Within AM05, Tl2Te3 in Cc, #9 is found to have an energy of formation of -0.13 eV per atom. Experiment gives Tl2Te3 (C2/c) a formation enthalpy of -90.2 kJ/mol, or -0.187 eV per atom (at 298 K, by electromotive force measurements).
Within LC-ωPBE, Li2O in Fm-3m, #225 (r2SCAN-optimized structure) is found to have a theoretical least direct gap of 12.67 eV.
Within LAK, Mo2C in Pbcn is found to have a volume of 12.7 Å³ per atom.
Within r²SCAN+rVV10, CuHgSe2O6 in P21/c, #14 is found to have a spin moment of Cu of 0.68 μB.
chalcopyrite GaCuSe2 was studied in HSE06+D3, where its bulk modulus equals 75 GPa. As measured, it has a bulk modulus of 71 GPa (chalcopyrite).
Within G0W0 from PBE, hexagonal InGaO3 in P63/mmc (on the r2SCAN structure) is found to have a theoretical least direct gap of 3.57 eV. Experimentally, InGaO3 (β-Ga2O3 type, C2/m) has a band gap of 3.3 eV (approximate).
barite-type PbSO4 was studied in revPBE (remark: of the electrons alone, at long wavelengths), where its refractive index equals 1.83 and its birefringence equals 0.0575. Measurements on it find a refractive index of 1.87 (anglesite, at 589 nm) and a size of the birefringence of 0.017 (anglesite, single crystal, at 589 nm).
TbB4 in P4/mbm, #127 was studied in vdW-DF-cx, where its isotropic shear modulus equals 147 GPa, its isotropic Young's modulus equals 349 GPa, its isotropic Poisson's ratio equals 0.184, its elastic constant C11 equals 450 GPa, its elastic constant C12 equals 81.5 GPa and its elastic constant C13 equals 38.2 GPa.
α-GaCuO2 was studied in vdW-DF3-opt2, where its lattice constant a equals 2.993 Å and its lattice constant c equals 17.241 Å. Experiment gives it a = 2.98, c = 17.1 Å (delafossite).
Within PBE0, ZrBa2S4 in I4/mmm, #139 (at the r2SCAN+rVV10 geometry) is found to have a theoretical least direct gap of 2.18 eV.
Within HSE, L21 SnVNi2 is found to have a spin moment of V of 2.06 μB.
EuTiO3 in Pm-3m was studied in rVV10, where its isotropic shear modulus equals 100 GPa, its isotropic Young's modulus equals 254 GPa, its isotropic Poisson's ratio equals 0.264, its elastic constant C11 equals 331 GPa, its elastic constant C12 equals 103 GPa and its elastic constant C13 equals 103 GPa. Experiment gives EuTiO3 (Pm-3m) a Young's modulus of 280 GPa (from the resonant ultrasound elastic moduli of Li et al.), a C11 of 307.2 GPa (cubic perovskite, single crystal, 288 K, resonant ultrasound spectroscopy) and a C12 of 107.1 GPa (at 288 K, by resonant ultrasound spectroscopy, on a single crystal).